## Ca₂TiPbO₆ (P4/mmm)
SevenNet-0 (machine-learned potential) results
remark: without LO-TO splitting
top zone-centre optical mode: 795 cm-1

## vacancy-ordered double perovskite cesium hexachlorostannate
DFT (LDA) results
remark: without LO-TO splitting
top zone-centre optical mode: 291 cm-1
experimental value: highest zone-centre phonon = 308 cm⁻¹ (vacancy-ordered double perovskite, powder, Raman spectroscopy)